Compound; Symmetry; System; Theory; Result; lab value
CdI2-type hafnium(IV) selenide; -; antimony substitutional on hafnium (Sb_{Hf}), substituted fraction x = 1/9; r²SCAN+D3(BJ); "lattice constant a 3.775 Å; lattice constant c 6.185 Å; mean distance from the doped site to its 6 nearest neighbours 2.738 Å; change in volume per atom 0.897 %"; -
ZnAgSc₂; P4/mmm; -; DFT (r2SCAN); "lattice constant a 3.380 Å; lattice constant c 6.709 Å"; -
Ga₄PdPt₃Ba₂; C222; lithium substitutional on gallium (Li_{Ga}) (site 2 of 3), substituted fraction x = 1/12; DFT-PBEsol; "lattice constant a 6.295 Å; lattice constant b 6.268 Å; lattice constant c 10.36 Å; mean distance from the doped site to its 4 nearest neighbours 2.678 Å; change in volume per atom -0.075 %"; -
GaPt₂YGe; P4/nmm; -; DFT (r2SCAN); "lattice constant a 4.210 Å; lattice constant c 10.35 Å; density 11.25 g/cm³; mean distance to the nearest neighbour 2.606 Å; shortest distance between two atoms 2.393 Å"; -
LuSbI₆; C2; -; HSE06+D3; "lattice constant a 7.522 Å; lattice constant b 13.03 Å; lattice constant c 7.582 Å; density 5.000 g/cm³; mean distance to the nearest neighbour 2.987 Å; β of the conventional cell 108.9 °"; -
Bi₄Pd₃CaBa₂; P-4m2; -; DFT (r2SCAN); "lattice constant a 4.864 Å; lattice constant c 12.15 Å"; -
Al₃CoRhRu; P3m1; cadmium substitutional on aluminum (Cd_{Al}) (next to 6 Al, 3 Co, 2 Rh and 3 Ru), substituted fraction x = 1/18; DFT (r2SCAN); "lattice constant a 4.164 Å; lattice constant c 5.114 Å; mean distance from the doped site to its 14 nearest neighbours 2.757 Å; change in volume per atom 1.491 %"; -
Hg₃Cd₃S₂Te₄; Pm; chlorine substitutional on tellurium (Cl_{Te}) (site 2 of 4), substituted fraction x = 1/8; DFT (r2SCAN); "lattice constant a 7.730 Å; lattice constant b 4.515 Å; lattice constant c 11.18 Å; mean distance from the doped site to its 4 nearest neighbours 3.153 Å; change in volume per atom 1.561 %"; -
GeHfO₃; R3m; -; DFT (r2SCAN); "lattice constant a 5.780 Å; lattice constant c 7.294 Å"; -
Zr₆O₁₁; Pmm2; niobium substitutional on zirconium (Nb_{Zr}) (site 3 of 6), 16.7% Nb substitution; hybrid DFT (HSE06); "lattice constant a 3.566 Å; lattice constant b 3.578 Å; lattice constant c 15.42 Å; mean distance from the doped site to its 4 nearest neighbours 2.051 Å; change in volume per atom -1.298 %"; -
Zr2PdGe2; C2/m; Si substituting for Ge (next to 1 Ge, 3 Pd and 5 Zr), 1 in 12; DFT (r2SCAN); "lattice constant a 10.40 Å; lattice constant b 4.015 Å; lattice constant c 9.693 Å; mean distance from the doped site to its 9 nearest neighbours 2.678 Å; change in volume per atom -0.475 %"; -
thulium(III) hydride; P6₃/mmc; europium substitutional on thulium (Eu_{Tm}), substituted fraction x = 1/6; DFT-PBEsol; "lattice constant a 3.592 Å; lattice constant c 6.460 Å; mean distance from the doped site to its 11 nearest neighbours 2.269 Å; change in volume per atom 2.632 %"; -
BiInTe; Pnma; antimony substitutional on tellurium (Sb_{Te}), 6.25% Sb substitution; DFT (r2SCAN); "lattice constant a 17.45 Å; lattice constant b 4.422 Å; lattice constant c 5.640 Å; mean distance from the doped site to its 3 nearest neighbours 2.836 Å; change in volume per atom 0.472 %"; -
Al₂In₂N₃P; Pm; -; DFT (r2SCAN); "lattice constant a 5.806 Å; lattice constant b 3.449 Å; lattice constant c 6.005 Å"; -
Ga₂CuTi₆; P-62m; -; DFT (r2SCAN); "lattice constant a 7.291 Å; lattice constant c 3.142 Å"; -
CuAuZr; P-6m2; -; DFT (r2SCAN); "lattice constant a 4.468 Å; lattice constant c 2.940 Å; density 11.49 g/cm³; mean distance to the nearest neighbour 2.700 Å; shortest distance between two atoms 2.579 Å"; -
ScHfCu; I4mm; -; DFT (r2SCAN); "lattice constant a 3.174 Å; lattice constant c 11.29 Å; density 8.381 g/cm³; mean distance to the nearest neighbour 2.806 Å; shortest distance between two atoms 2.775 Å"; -
W2CoPt4Cu; Pmmm; Au substituting for Cu, 1 in 4; DFT (r2SCAN); "lattice constant a 3.857 Å; lattice constant b 3.863 Å; lattice constant c 7.841 Å; mean distance from the doped site to its 12 nearest neighbours 2.810 Å; change in volume per atom 1.224 %"; -
Al₂Ga₅P₄As₃; R3m; silicon substitutional on aluminum (Si_{Al}) (next to 1 As and 3 P), substituted fraction x = 1/6; DFT (r2SCAN); "lattice constant a 3.929 Å; lattice constant c 66.81 Å; mean distance from the doped site to its 4 nearest neighbours 2.342 Å; change in volume per atom -0.446 %"; -
Ga₇BAs₄Sb₄; Amm2; -; DFT (r2SCAN); "lattice constant a 4.092 Å; lattice constant b 8.186 Å; lattice constant c 23.21 Å"; -
Sn₆V₆Gd; P6/mmm; lead substitutional on tin (Pb_{Sn}) (6-fold site), substituted fraction x = 1/18; DFT-PBEsol; "lattice constant a 5.447 Å; lattice constant c 9.160 Å; mean distance from the doped site to its 6 nearest neighbours 2.794 Å; change in volume per atom 0.368 %"; -
GaCsSe₂; C2/c; -; DFT (r2SCAN); "lattice constant a 7.758 Å; lattice constant b 12.70 Å; lattice constant c 6.197 Å"; a = 7.651, b = 12.552, c = 6.17 Å (295 K, powder X-ray diffraction, on the paper's own axes)
ZnO; F-43m; Na substituting for Zn, 1 in 16; DFT (r2SCAN); "lattice constant a 4.569 Å; mean distance from the doped site to its 4 nearest neighbours 2.186 Å; change in volume per atom 1.065 %"; -
Ga₂SeTe₂; Cm; -; DFT (r2SCAN); "lattice constant a 7.265 Å; lattice constant b 12.22 Å; lattice constant c 4.145 Å; density 5.207 g/cm³; mean distance to the nearest neighbour 2.474 Å; mean distance from Se to its 2 nearest neighbours 2.357 Å"; -
WAl4; P1; -; DFT (r2SCAN); "lattice constant a 5.201 Å; lattice constant b 5.242 Å; lattice constant c 9.224 Å"; -
AlCo₂Si₂; P-3m1; nickel substitutional on cobalt (Ni_{Co}), substituted fraction x = 1/18; DFT (r2SCAN); "lattice constant a 3.897 Å; lattice constant c 4.582 Å; mean distance from the doped site to its 11 nearest neighbours 2.474 Å; change in volume per atom 0.164 %"; -
AlSc₆N₇; R-3m; -; DFT (r2SCAN); "lattice constant a 3.141 Å; lattice constant c 53.73 Å"; -
Mn₂CuGe₂; Pmma; -; DFT (r2SCAN); "lattice constant a 5.087 Å; lattice constant b 4.024 Å; lattice constant c 6.930 Å"; -
PbNiF₆; R-3; tin substitutional on lead (Sn_{Pb}), substituted fraction x = 1/4; DFT (r2SCAN); "lattice constant a 5.098 Å; lattice constant c 14.11 Å; mean distance from the doped site to its 6 nearest neighbours 1.981 Å; change in volume per atom -0.889 %"; -
Ga₃Cu₃Se₂Te₄; Cc; -; DFT (r2SCAN); "lattice constant a 20.36 Å; lattice constant b 8.340 Å; lattice constant c 7.185 Å"; -
IrNbBa₂O₆; Fm-3m; rubidium substitutional on barium (Rb_{Ba}), substituted fraction x = 1/6; DFT (r2SCAN); "lattice constant a 8.102 Å; mean distance from the doped site to its 12 nearest neighbours 2.890 Å; change in volume per atom -0.812 %"; -
VNb₂C₂; -; film with its surfaces parallel to the (001) planes, thickness ≈ 11 Å, indices referred to the ordered cell; DFT-PBEsol; "lattice constant a 4.469 Å; lattice constant b 9.703 Å; mean distance to the nearest neighbour 2.009 Å; height between the outermost atoms 9.677 Å"; -